spinel Si3N4 was studied in GGA-PBE, where its calculated band gap equals 3.41 eV. Experimentally, it has a band gap of 5.05 eV.
Within LAK, CaTiB4C4 (P4/m, #83) ((001) plane strained biaxially by -3%) is found to have a calculated band gap of 0.00 eV.
Within HSE06 hybrid DFT, RuMoN2 (P3m1, #156) is found to have a calculated band gap of 0.00 eV.
Within GGA-PBEsol, YScGa2N4 (R-3m) (on the lattice of YScIn2N4) is found to have a calculated band gap of 1.31 eV.
K2PtH6 (Fm-3m) was studied in HSE06 hybrid DFT, where its calculated band gap equals 5.05 eV.
Within HSE06@PBE, SrAl2ZrO6 (I-42m, #121) (external pressure of 5 GPa) is found to have a calculated band gap of 4.72 eV.
Within PBE+D3(BJ), InGa3TeSe3 (P3m1, #156) is found to have a calculated band gap of 0.00 eV.
PbBi2HfO6 (R32) (at 6 GPa) was studied in mBJ, where its calculated band gap equals 1.65 eV.